Simulation summary

Crystal	Symmetry	System	Method	Remark	Result	experiment
delta-BiBO	-	point defect Pb(Bi)	DFT-HSE06	-	(+1/0) level relative to the valence band maximum 0.70 eV; (+1/0) level's depth below the conduction band minimum 4.68 eV; (0/-1) level relative to the valence band maximum 0.98 eV; (0/-1) level's depth below the conduction band minimum 4.39 eV	-
beta-silicon nitride	-	point defect V(N), crystallographic site 2c: x/a = 1/3, y/b = 2/3, z/c = 0.25	r2SCAN with HSE06 band edges	further charges may be stable	ZPL (e⁻ capture at q = +1) 2.90 eV; Franck–Condon relaxation energy on electron trapping by the +1 charge state 1.13 eV; avg. phonon energy (e⁻ capture at q = +1) 72 meV; Huang–Rhys factor (lower bound) for electron capture in the +1 charge state 15.8; classical activation energy for non-radiative electron capture by a centre of charge +1 0.70 eV; luminescence band maximum for radiative capture of an electron by the defect with charge +1 1.77 eV	-
monoclinic PdSO4 (palladium(II) sulfate)	C2/c, monoclinic	point defect H(i)	DFT-HSE06	-	(+1/0) level relative to the valence band maximum 2.17 eV; (+1/0) level's depth below the conduction band minimum 0.98 eV; (0/-1) level relative to the valence band maximum 2.76 eV; (0/-1) level's depth below the conduction band minimum 0.39 eV	-
trigonal YF3 (yttrium trifluoride)	P-3c1, trigonal	point defect Y(i)	r2SCAN with HSE06 band edges	-	(+3/+2) level relative to the valence band maximum 6.94 eV; (+3/+2) level's depth below the conduction band minimum 3.08 eV; (+2/+1) level relative to the valence band maximum 7.29 eV; (+2/+1) level's depth below the conduction band minimum 2.73 eV; (+1/0) level relative to the valence band maximum 8.25 eV; (+1/0) level's depth below the conduction band minimum 1.77 eV	-
monoclinic As2S2Se	P21/c, monoclinic	point defect Se(i)	r2SCAN+rVV10 with HSE06 band edges	further charges may be stable	no. of unpaired electrons for defect charge +2 0.00; no. of unpaired electrons for defect charge +1 1; no. of unpaired electrons for defect charge 0 0.00	-
Mg7NiO8	P4/mmm	-	r2SCAN+U	-	atomic volume 9.3 Å^3/atom	-
wurtzite AlN	P63mc	O on N's site next to interstitial H	PBE0	at or just beyond a band edge in HSE06	(0/-2) level relative to the valence band maximum 6.03 eV; (0/-2) level's depth below the conduction band minimum 0.29 eV	-
tetragonal tantalum silicide Ta3Si2	P4/mbm, tetragonal	(1 0 0) facet, outermost layer Ta, subsurface Si and, on the other side, outermost layer Si, subsurface Ta	DFT-r2SCAN	-	average surface energy 2.53 J/m²; mean tensile surface stress τ (in-plane average) 2.9 N/m	-
cubic lanthanum copper antimonide La3Cu3Sb4	I-43d, cubic	point defect Sn(Sb), in the growth environment that most promotes this defect	r2SCAN with HSE06 band edges	-	formation energy (EF = Eg/2) 0.76 eV	-
monoclinic tungsten oxide W17O47	P2/m, monoclinic	-	DFT-r2SCAN	-	atomic volume 13.4 Å^3/atom	volume 13.41 Å³/atom (diffraction)
triclinic RbS2Sb	P-1, triclinic	point defect V(Rb)^{0}, 2i site at (0.21, 0.89, 0.08), Rb-rich conditions	r2SCAN+rVV10	-	formation energy before relaxation 4.08 eV; total moment difference (final − initial) 1 Bohr magnetons	-
tetragonal dysprosium titanium germanide DyTiGe	P4/nmm, tetragonal	dilute Ga solute	DFT-r2SCAN	it replaces Ge	ΔH_sol at saturation 0.09 eV; ΔV 2.1 Å³ per solute atom	-